[r2SCAN+D4] As₂SeS₂ [R3̄m]: volume = 21.4 Å³/atom
[HSE06] YBiTe₃ [R3m]: calculated band gap = 1.41 eV
[r2SCAN+rVV10] BiZrO₄ [P1̄]: volume = 13.1 Å³/atom
[r2SCAN] NaTbSi₂O₆ [P1̄]: formation energy = -3.16 eV/atom
[G0W0 from r2SCAN] MgB4 [Pnma]: calculated band gap by G0W0 = 0.79 eV
[r2SCAN+rVV10] Y₅AgTe₄ [I4/m]: volume = 28.5 Å³/atom
[r2SCAN] RbRuS₂ [C2/c]: largest atomic moment = 0.79 μB, magnetisation = 0.00 T, lead of parallel spins over the best other order = -24 meV per magnetic atom
[HSE06] YInO3 [Pnma]: calculated band gap = 4.28 eV; vs experiment: YInO3 (P63cm): band gap = 3.8 eV (powder, diffuse reflectance edge)
[r2SCAN+U] Mg₇CoMo₁₆O₃₂ [I4̄2m]: formation energy = -2.19 eV/atom
[r2SCANh] Ag₄MnIr₃(SO₄)₈ [P1̄]: largest atomic moment = 4.22 μB, magnetisation = 0.11 T
[r2SCAN] Ba₂Pd₅Sn₃ [Ibam], (101) face: work function = 3.34 eV
[r2SCAN+rVV10] RbAlI₃ [P2₁/c], (001) face: surface energy = 0.18 J/m2